DFT results

HSE06 gives tetragonal BeSiB₂N₄ in I4̄ an E_f of -1.2 eV/atom.
In experiments on ZrCl3 (phase not stated), the formation enthalpy is -719.6 kJ/mol. r2SCAN+rVV10 gives monoclinic ZrCl₃ in C2/m an E_f of -2.1 eV/atom.
r²SCAN predicts that monoclinic NdTaO₄ in P2₁/c has an E_f of -3.4 eV/atom.
r2SCAN+rVV10 predicts that tetragonal SrRhZn in P4/nmm has an E_f of -0.3 eV/atom.
r2SCAN+rVV10 predicts that cubic Nd₃Cu₃Sb₄ in I4̄3d has an E_f of -0.9 eV/atom.
r2SCAN+rVV10 predicts that Hf2Pt2SnGe in P-4m2 has an E_f of -1.1 eV/atom.
r²SCAN gives Zr8C7O2 in P-3m1 an E_f of -1.4 eV/atom.
In the lab, GaO(OH) (Pnma) shows a formation enthalpy of -705.1 kJ/mol (powder, from solubility measurements and heat-capacity entropy). vdW-DF3-opt2 gives tsumgallite (GaO(OH)) an E_f of -1.7 eV/atom.
r2SCAN+rVV10 gives rhombohedral LiSc₂Te₄ in R3̄m an E_f of -1.2 eV/atom.
r2SCAN+rVV10 gives rhombohedral AgIrS₂ in R3̄m an E_f of -0.4 eV/atom.
HSE06 predicts that AgAlSnSe4 in Imma has an E_f of -0.6 eV/atom.
r²SCAN predicts that monoclinic ErTi₃₁C₃₁H in C2/m has an E_f of -0.9 eV/atom.
r2SCAN+rVV10 predicts that tetragonal CsY₁₀O₁₀ in I4/mmm has an E_f of -3.0 eV/atom.
r2SCAN+rVV10 predicts that InNbMoO7 in P-3 has an E_f of -2.2 eV/atom.
r²SCAN gives tetragonal YNiSn₃ in I4/mmm an E_f of -0.4 eV/atom.
r²SCAN gives tetragonal Hg₂ZnBeS₄ in I4̄ an E_f of -0.6 eV/atom.
HSE06 predicts that tetragonal NaGaSi₂N₄ in I4̄ has an E_f of -0.8 eV/atom.
r²SCAN gives TlBO2 in P-1 an E_f of -1.9 eV/atom.
When Li2WO4 (R-3) is measured, the formation enthalpy is -1603 kJ/mol, or -2.373 eV/atom. r²SCAN gives Li2WO4 in I-4 an E_f of -2.4 eV/atom.
r2SCAN+rVV10 predicts that tetragonal LiMg₄Cd₂AlTe₈ in I4̄m2 has an E_f of -0.8 eV/atom.
r²SCAN predicts that tetragonal Pb₂VO₄ in P4₂/mbc has an E_f of -1.8 eV/atom.
HSE06 gives orthorhombic Cd₈GeSi₃O₁₆ in C222 an E_f of -1.8 eV/atom.
r2SCAN+rVV10 predicts that orthorhombic Zr₃Si₃TeSe₂ in Cmm2 has an E_f of -1.1 eV/atom.
r²SCAN predicts that tetragonal BaMn₂P₂ in I4/mmm has an E_f of -1.0 eV/atom.
r²SCAN gives hexagonal Ti₄Nb₂InB₁₀S₂ in P6̄m2 an E_f of -1.0 eV/atom.
r²SCAN gives RuSbTe in Pnma an E_f of -0.2 eV/atom.
r²SCAN predicts that orthorhombic MnNi₅ in Cmmm has an E_f of -0.1 eV/atom.
HSE06 predicts that trigonal TiV₄MoO₉ in P321 has an E_f of -2.6 eV/atom.
r²SCAN gives Ni8Zn2Si14H in Imm2 (no spin) an E_f of -0.3 eV/atom.
In experiments on LaF3 (P-3c1), the formation enthalpy is -1761 kJ/mol (298 K). r²SCAN gives orthorhombic LaF₃ in Pnma an E_f of -4.5 eV/atom.
r²SCAN gives orthorhombic UZr₂C₃ in Fddd an E_f of -0.8 eV/atom.
r²SCAN gives orthorhombic Nb₂MoBC₂ in Cmcm an E_f of -0.6 eV/atom.